Computed values

Within GGA-PBE, Pt2Ge (P63/mmc) is found to have a density of 16.09 g cm⁻³, an average nearest-neighbor distance ⟨dNN⟩ of 2.592 angstrom, a unit-cell parameter a of 4.232 angstrom, a c of 6.159 angstrom and an average distance from the Pt site to its first coordination shell of 2.832 angstrom.
Cd2SnMgO4 (Pmm2) ((001)-plane biaxial strain: -1.6%) was studied in GGA-PBE, where its strain energy equals 2.593 meV/atom and its mean in-plane normal stress in the tension-positive convention equals -1.583 GPa.
MnFePd3Ni3 (Amm2) (uniaxial strain ε = +0.75% along [010]) was studied in GGA-PBE, where its electronic density of states near the Fermi level (within about 0.2 eV) equals 0.702 states/eV per atom, its degree of spin polarisation around EF equals -49.82 %, its maximum site-projected spin moment equals 3.683 Bohr magnetons, its strain energy equals 0.338 meV/atom and its tension-positive uniaxial stress equals 1.053 GPa.
Within GGA-PBEsol, Sr2CrSnO6 (Fm-3m) is found to have a mean atomic volume of 12.2 Å3/atom.
Within rev-vdW-DF2, CaZnGeSb2 (P-6m2) is found to have a mean atomic volume of 28.5 Å3/atom.
Nb2Pt3Co3 (P-4m2) was studied in GGA-PBEsol, where its mean atomic volume equals 13.6 Å3/atom.
Within GGA-PBEsol, LiBOTe (Pmm2) is found to have a ΔEf of -0.73 eV per atom.
ZrPdCo2Si4 (Pm) (at 8 GPa) was studied in GGA-PBE, where its electronic density of states near the Fermi level (within about 0.2 eV) equals 0.413 states/eV per atom.
RuCoCuAl3 (Amm2) (uniaxial strain ε = -1.2% along [100]) was studied in CHGNet 0.3.0 (machine-learned potential), where its strain energy equals 0.549 meV/atom and its tension-positive uniaxial stress equals -1.093 GPa.
ordered Cd0.5Mg0.25Zn0.25Te (Ama2) was studied in GGA-PBE, where its orientationally averaged effective hole mass (harmonic average) equals 0.239 mₑ and its total energy with respect to the I-4-ordered phase equals 7.234 meV/atom.
Ga2AlP3 (I-4m2) ((001)-plane biaxial strain: -2.4%) was studied in PET-MAD-S 1.6 (machine-learned potential), where its mean atomic volume equals 19.8 Å3/atom.
ordered W0.75Mo0.25O3 (I4mm) was studied in HSE06@PBE, where its calculated minimum direct band gap equals 1.995 eV.
GeHfO4 (Cmmm) was studied in GGA-PBE, where its mean atomic volume equals 11.4 Å3/atom. Experiment gives GeHfO4 (I41/a) a volume of 10.34 Å³/atom (diffraction).
A sheet of Bi2Te2Se (in-plane εxx = εyy = +3%) was studied in PET-OMat-S (machine-learned potential), where its strain energy equals 10.75 meV/atom and its avg. in-plane σ2D (tension > 0) equals 1.658 N/m.
Within GGA-PBEsol, TiSiN2O (Cc) ((001)-plane biaxial strain: +1.2%) is found to have a strain energy of 2.677 meV/atom and a mean in-plane normal stress in the tension-positive convention of 2.546 GPa.
TiTaRu2 (P4/mmm) ((001)-plane biaxial strain: -1%) was studied in GGA-PBEsol (remark: doubtful: the average over energy may be far from the value at the Fermi level itself, and can even change the other way), where its electronic density of states near the Fermi level (within about 0.2 eV) equals 0.762 states/eV per atom.
carbon (C) (Fd-3m) was studied in r²SCAN, where its mean atomic volume equals 5.6 Å3/atom. In experiments on it, the volume is 5.67 Å³/atom (diffraction).
titanium orthosilicate (TiSiO4) (Cmmm) was studied in WC, where its CBM effective mass equals 0.82 mₑ.
Within SevenNet-l3i5 (machine-learned potential), CsAlF4 (I-4m2) is found to have a shear modulus (VRH average) of 3.13 GPa, a Young's modulus (Voigt–Reuss–Hill average) of 8.69 GPa, a C11 of 20.09 GPa, a C12 of 13.42 GPa, a C13 of 8.69 GPa and a C33 of 18.41 GPa.
Within r²SCAN, NbTa2 (P-3m1) is found to have a ΔEf of 0.28 eV per atom.
CaMgTe2Se8 (I-4) (lattice parameters set to CaMgW2Se8 values) was studied in GGA-PBEsol, where its average nearest-neighbor distance ⟨dNN⟩ equals 2.697 angstrom and its mean distance between the tellurium site and the 4 closest atoms equals 2.718 angstrom.
Within r²SCAN, lanthanum yttrium oxide (LaYO3) (P3m1) (under 10 GPa) is found to have a calculated minimum direct band gap of 4.877 eV.
Within GGA-PBE, cubic Ba2BiTaO6 (Fm-3m) ((001)-plane biaxial strain: -0.8%) is found to have a strain energy of 2.091 meV/atom and a mean in-plane normal stress in the tension-positive convention of -2.333 GPa.
Within SevenNet-l3i5 (machine-learned potential), ScGaO3 (R32) ((0001) plane strained biaxially by +2.4%, remaining dimensions unchanged) is found to have a wavenumber of the lowest-lying optical phonon at the Brillouin zone centre (negative if imaginary) of 132.0 1/cm.